Simulation summary

We ran r²SCAN+rVV10 on tetragonal BaPd2Sb2 [No. 139] and found that its formation energy per atom is -0.86 eV per atom.

When hexagonal HfZr3 [No. 194] is calculated with r2SCAN, the atomic volume is 23.2 Å3/atom.

When tetragonal AuK2 [No. 139] is calculated with PBE, the atomic volume is 43.5 Å3/atom.

We ran r2SCAN on tetragonal NbTa8 [No. 139] and found that its formation energy per atom is 0.00 eV per atom.

When tetragonal CsFI2 [No. 123] is calculated with r²SCAN+rVV10, the theoretical bandgap is 1.40 eV.

When monoclinic Ba2BiS4Tl [No. 13] is calculated with r²SCAN+rVV10, the mass density is 5.66 g cm⁻³, the formation energy ΔE_cp relative to the most competing phases is 13 meV/atom and the cohesion energy is 4.17 eV per atom.

We ran PBEsol, Reuss's bound at 300 K on tetragonal NNiY [No. 131] and found that its PBEsol-calculated K_Reuss at 300 K is 149.2 GPa.

When trigonal AgCuLu2Se4 [No. 156] is calculated with a calculation of effective masses (r²SCAN on HSE06's structure, without spin-orbit coupling), the maximum eigenvalue of the hole effective-mass tensor is 1.564 m_e and the energy separation to the next band at the valence band maximum is 0.00 eV.

We ran r²SCAN, from the optical spectrum on LiZnGa [P-6m2] and found that its ω_p,intra is 7.02 eV.

We ran r2SCAN on trigonal NaP2RbSn2 [No. 164] and found that its theoretical Kane energy parameter of the lowest vertical band-to-band transition is 2.26 eV.

When triclinic O10TeTh2W [No. 2] is calculated with r2SCAN, the DOS effective mass of electrons m_de is 2.41 m_e, the smallest principal value of the conduction-band effective mass tensor is 0.71 m_e, the electron effective mass in the heaviest direction is 4.64 m_e, the energy of the next band above the CBM at the same k-point, relative to the CBM is 0.62 eV, the hole density-of-states effective mass is 3.31 m_e and the hole effective mass in the lightest direction is 1.66 m_e.

When fluorite-type F2Hg is calculated with r²SCAN+D4, the mass density is 9.35 g cm⁻³ and the formation energy ΔE_cp relative to the most competing phases is -223 meV/atom.

When HfSn2SeS5 [P3m1] is calculated with r²SCAN+rVV10 (remark: or more), the maximum eigenvalue of the hole effective-mass tensor is 50 m_e.

We ran r²SCAN+rVV10 on rhombohedral LaLiS2 [No. 166] and found that its mean refractive index change per unit pressure is 23.11 10⁻³ per GPa, its largest stress-optical coefficient is 10.53 per TPa, its maximum acousto-optic figure of merit M_2 for longitudinal waves is 47.91 10⁻¹⁵ s³/kg and its highest value of the Brillouin figure n⁷p²/(ρv) is 681 10⁻⁹ m² s/kg.

We ran r2SCAN on cubic GaNbOsRu [No. 216] and found that its atomic volume is 14.8 Å3/atom.

When tetragonal Be2PdS3 [No. 131] is calculated with r2SCAN, the mass density is 3.85 g cm⁻³, the formation energy ΔE_cp relative to the most competing phases is 22 meV/atom and the cohesion energy is 4.38 eV per atom.

We ran r2SCAN on hexagonal BIr [No. 187] and found that its formation energy per atom is -0.21 eV per atom.

When cubic PdPtY2 [No. 225] is calculated with r2SCAN, the magnetic moment per atom is 0.00 Bohr magnetons per atom.

We ran r2SCAN on NiAs-type AsTi and found that its hyperbolic bandwidth is 0.00 eV, its chroma C* is 3, its L* value is 73, its a* (CIE 1976 L*a*b*) is 1, its b* value is 3 and its lowest principal plasma energy is 2.98 eV.

We ran r2SCAN on cubic MoTc [No. 221] and found that its mass density is 10.73 g cm⁻³, its formation energy ΔE_cp relative to the most competing phases is 71 meV/atom, its cohesion energy is 5.88 eV per atom and its density of states at the Fermi level is 1.12 per eV per atom.

We ran r2SCAN on hexagonal BaCu4Sr [No. 191] and found that its formation energy per atom is -0.01 eV per atom.

When tetragonal HV2 [No. 115] is calculated with r2SCAN, the mass density is 5.88 g cm⁻³, the formation energy ΔE_cp relative to the most competing phases is 38 meV/atom, the cohesion energy is 4.04 eV per atom and the density of states at the Fermi level is 0.69 per eV per atom.

We ran r2SCAN on rock-salt ZrS [Fm-3m] and found that its atomic volume is 17.8 Å3/atom. Experimentally, ZrS (P4/nmm) has a volume of 19.88 Å³/atom (diffraction).

We ran r²SCAN+rVV10 on orthorhombic Cl2CsI5Sb2 [No. 42] (remark: or more) and found that its electron effective mass in the heaviest direction is 50 m_e and its maximum eigenvalue of the hole effective-mass tensor is 50 m_e.